First-principles data

NaGeVO4 [No. 62] by r2SCAN meta-GGA → highest spin moment of any atom 1.830 μ_B
BaMn2Ge2O7 [No. 63] by PBE+U → highest spin moment of any atom 4.580 μ_B
MnP-type FeP [Pnma], -1% biaxial strain in the (010) plane by DFT (PBE) → highest spin moment of any atom 0.651 μ_B, half-trace of the in-plane stress tensor (compression negative) -4.228 GPa [lab value: unstrained FeP (MnP-type orthorhombic, helimagnetic, Pnma): ordered moment = 0.37 μB (for Fe, neutron diffraction)]
yttrium bismuth iron oxide (YBi2FeO6) [No. 146] by PBE0 → highest spin moment of any atom 4.204 μ_B
ytterbium manganese antimonide (YbMn2Sb2) [No. 164], -2% biaxial strain in the (0001) plane by DFT (PBEsol) (remark: 4f moments left out) → highest spin moment of any atom 3.562 μ_B, strain energy Es 4.830 meV per atom, half-trace of the in-plane stress tensor (compression negative) -1.453 GPa [lab value: unstrained YbMn2Sb2 (P-3m1): ordered moment = 3.6 μB (for Mn, give or take 0.1, by neutron diffraction)]
hafnium manganese antimonide (Hf10MnSb5) [No. 97] by DFT (PBE) → highest spin moment of any atom 1.930 μ_B
TiVP4O14 [P1], -1% biaxial strain in the (001) plane by DFT (PBE) → highest spin moment of any atom 0.784 μ_B, strain energy Es 0.936 meV per atom, half-trace of the in-plane stress tensor (compression negative) -1.152 GPa
cesium iron zinc oxide (Cs2Fe4Zn2O7) [No. 136] by PBE+U → highest spin moment of any atom 3.690 μ_B
Li3SbNi2O6 [C2/m] by r2SCAN meta-GGA → highest spin moment of any atom 1.660 μ_B [lab value: ordered moment = 1.62 μB (for Ni, at a low temperature, by neutron diffraction, on a powder)]
scheelite-type SmAsO4 by DFT (PBEsol) → highest spin moment of any atom 4.963 μ_B
chromium chloride (CrCl2) [No. 34] by revTPSS → highest spin moment of any atom 3.549 μ_B [lab value: CrCl2 (distorted rutile, Pnnm): ordered moment = 3.86 μB (for Cr)]
potassium chromium oxide (KCr3O8) [No. 12], +2% uniaxial strain along [001] by DFT (PBEsol) → highest spin moment of any atom 2.399 μ_B, strain energy Es 0.425 meV per atom, longitudinal stress in uniaxial tension (+) or compression (−) 0.676 GPa